Calculated properties

We ran SevenNet-l3i5 (machine-learned potential) on YCo<sub>3</sub>NiB in P6/mmm, #191 and found that its elastic constant C44 is 57.54 GPa, its highest zone-centre vibration of the computed cell is 609.2 cm⁻¹, its energy of mixing from YNi4B and YCo4B in the P6/mmm structure is 10.98 meV/atom, its Poisson's ratio (Hill average) is 0.354, its longitudinal speed of sound in a polycrystal is 5.702 km/s and its transverse speed of sound in a polycrystal is 2.712 km/s.

We ran DFT (PBEsol) on the (010) surface plane of Cd<sub>3</sub>Se<sub>2</sub>S in Cmc2<sub>1</sub>, #36 (d<sub>slab</sub> = 7.4 Å) and found that its ionization potential is 5.78 eV.

We ran GFN1-xTB (tight binding) on ordered Ga<sub>0.75</sub>Al<sub>0.125</sub>In<sub>0.125</sub>P<sub>0.75</sub>As<sub>0.25</sub> in P1, #1 and found that its volume is 22.9 Å³ per atom.

When PbGeSTe in R3m, #160 is calculated with DFT (r2SCAN), the lattice constant a is 4.195 Å and the lattice constant c is 21.91 Å.

We ran DFT (r2SCAN) on Pb substituting for Ga in Nb6AlGa in Pm-3 (1 in 4) and found that its substitution energy is 1.12 eV.

We ran SevenNet-0 (machine-learned potential) on MgTiO3 in R32 and found that its formation energy is -2.96 eV per atom. As measured, MgTiO3 (R-3) has a formation enthalpy of -1570 kJ/mol (298 K, Kubaschewski's thermochemical tables).

We ran DFT (PBEsol) on the (100) surface plane of La<sub>2</sub>Bi in I4/mmm, #139 (d<sub>slab</sub> = 9.3 Å) and found that its density of states within about 0.2 eV of the Fermi level is 1.391 states/eV per atom.

We ran r2SCAN+D3(BJ) on ordered W<sub>0.75</sub>Mo<sub>0.25</sub>S<sub>2</sub> in Pmm2, #25 and found that its computed widest gap near the Fermi level is 1.027 eV and its computed gap between filled and empty levels is 1.027 eV. In the lab, W0.75Mo0.25S2 (alloy, P63/mmc) shows a band gap of 2.27 eV (1 layer, 300 K, scanning tunnelling spectroscopy).

When TiGeSi in Imm2, #44 is calculated with DFT (r2SCAN), the density of states within about 0.2 eV of the Fermi level is 0.478 states/eV per atom and the mean Fermi velocity is 6.256 10⁵ m/s.

We ran DFT (PBEsol) on a Sb-for-Pb substitution (Sb<sub>Pb</sub>) in PbSn<sub>2</sub>SSe<sub>2</sub> in P3m1, #156 (1/4 substitution) and found that its substitution energy is 1.25 eV.

When GeSb<sub>2</sub>SeTe<sub>3</sub> in R3m, #160 is calculated with hybrid DFT (HSE06), the computed band gap is 0.54 eV.

When Co3NiCu in Imm2 is calculated with DFT (PBE), the net magnetic moment is 1.09 μB per atom.